Simulation summary

Zr3Ti3In2C2 (space group P-4m2, tetragonal), +1.5% (001) biaxial strain by MACE-MPA-0 (machine-learned potential) => volume 17.6 Å³/atom
GeSiO4 (space group Cmmm, orthorhombic) by GW (G₀W₀@PBE) => calculated band gap 5.55 eV
Hf3Zr3SiC2N3 (space group Cm, monoclinic), +0.8% (001) biaxial strain by PET-OMat-S (machine-learned potential) => energy relative to the unstrained cell 2.011 meV/atom, mean in-plane stress, positive in tension 2.902 GPa
CdO (space group P42/mnm, tetragonal) by PBEsol => bulk modulus 91 GPa; vs expt.: CdO (halite, Fm-3m): bulk modulus 148 GPa (static compression)
TaAl5 (space group P6322, hexagonal) by PBEsol (remark: doubtful) => density of states within about 0.4 eV of the Fermi level 0.468 states/eV per atom
PtNi3GeSi (space group P3m1, trigonal) by PBEsol => energy of formation -0.46 eV/atom
BaSrMg4Sb4 (space group P-3m1), on the lattice of BaSrMg4Bi4 by GLLB-SC => mean electron mass 0.39 m_e
CaCu5-type SrCu5, -3% (0001) biaxial strain by PBEsol => volume 14.9 Å³/atom; vs expt.: unstrained SrCu5 (P6/mmm): volume 16.21 Å³/atom (diffraction)